Simulation summary

formula; symmetry; experimental value; theory; average volume per atom [Å3/atom]
VO; C2/m, monoclinic; VO (Fm-3m): volume 8.57 Å³/atom (diffraction); r2SCAN; 10.3
HfTi₇N₈; Fm3̄m, cubic; -; r2SCAN+rVV10; 9.7
Fe9Co7; Pm-3m; -; r2SCAN+rVV10; 11.3
Sr16Ni15IrO48; Cm; -; r2SCANh; 12.1
HfZr₃₁Ga₁₆; Fmm2, orthorhombic; -; r2SCAN; 20.3
Ti₈O₉; C2/m, monoclinic; -; r2SCAN; 9.9
InAlSb₂; P4̄m2, tetragonal; -; r2SCAN+rVV10; 31.8
Mg3CdS4; Pm-3m; -; r2SCAN+rVV10; 18.3